Crystal	Symmetry	Case	Theory	Remark	Result	experimental value
MoTaC2	P-3m1	-	DFT (PBEsol)	-	density of states within about 0.2 eV of the Fermi energy 0.561 states/eV per atom; average electron speed at the Fermi level 3.946 10⁵ m/s; G_Hill 203.0 GPa; isotropic Young's modulus in the Voigt–Reuss–Hill (VRH) scheme 506.7 GPa; elastic constant C11 539.3 GPa; elastic constant C12 149.2 GPa	-
Ga	Cmce	-0.5% uniaxial strain along [100]	DFT (PBEsol)	doubtful: the k-mesh, or the interpolation on it, may be too coarse	electron-phonon resistivity at 300 K 12.6 uOhm cm	unstrained Ga (Cmce): resistivity 14.85 μΩ cm (295 K, residual resistivity subtracted)
zinc-blende boron nitride	-	-1% biaxial strain in the (111) plane	DFT (PBE)	-	mean atomic volume 5.9 Å^3/atom	unstrained BN (F-43m): volume 5.91 Å³/atom (diffraction)
C15 HfZn2	Fd-3m, #227	+1.6% biaxial strain in the (001) plane	DFT (PBEsol)	-	mean atomic volume 16.1 Å^3/atom	unstrained HfZn2 (Fd-3m): volume 16.34 Å³/atom (diffraction)
ZrOs	Pm-3m	-	AM05	-	bulk modulus 228 GPa	-
rhombohedral NaInSe2	R-3m, #166	+3.6% biaxial strain in the (0001) plane	DFT (PBEsol)	-	G_Hill 20.82 GPa; isotropic Young's modulus in the Voigt–Reuss–Hill (VRH) scheme 51.70 GPa; elastic constant C11 67.48 GPa; elastic constant C12 24.53 GPa; elastic constant C13 18.38 GPa	-
delta′-NbN	P63/mmc	+2% biaxial strain in the (0001) plane, other dimensions held	SevenNet-0 (machine-learned potential)	without LO-TO splitting	highest phonon wavenumber at q = 0 (without LO–TO splitting) 445 cm^-1	-
AlB2-type TiB2	P6/mmm	+2% biaxial strain in the (0001) plane	DFT (PBE)	-	E_strained − E_unstrained 13.56 meV/atom; direction-averaged in-plane stress σip (positive for tension) 12.40 GPa	-
indium(III) phosphide	-	-0.75% biaxial strain in the (001) plane	PET-OMat-S+D3(BJ) (machine-learned potential)	-	mean atomic volume 25.4 Å^3/atom	unstrained InP (F-43m): volume 25.03 Å³/atom (diffraction)
scheelite-type hafnium orthosilicate	I41/a, #88	-	r2SCAN meta-GGA	-	mean atomic volume 9.6 Å^3/atom	HfSiO4 (I41/amd): volume 10.73 Å³/atom (diffraction)
cubic barium chloride	Fm-3m, #225	-	DFT (PBEsol)	doubtful	mean coefficient of linear thermal expansion at T = 300 K 21.81 ppm/K	-
trigonal ScInAlN3	P3m1, #156	-	DFT-LDA	-	mean atomic volume 10.4 Å^3/atom	-
orthorhombic SnGeO4	Cmmm, #65	-	DFT (PBEsol)	-	effective mass of electrons 0.19 m_0	-
rhombohedral HgBeS2	R3m, #160	-	DFT (PBEsol)	-	orientationally averaged effective hole mass (harmonic average) 0.332 m_0; G_Hill 28.75 GPa; isotropic Young's modulus in the Voigt–Reuss–Hill (VRH) scheme 75.89 GPa; elastic constant C11 94.92 GPa; elastic constant C12 43.37 GPa	-
CdS	Cmc21	-	DFT (PBE)	-	mean atomic volume 26.3 Å^3/atom	CdS (F-43m): volume 24.81 Å³/atom (diffraction)
cubic Mg8Si3Ge	Pm-3m, #221	-	PET-OMAD-S (machine-learned potential)	-	transverse sound velocity vt of the polycrystalline aggregate 4.170 km/s; Debye temperature (elastic) 495.1 K	-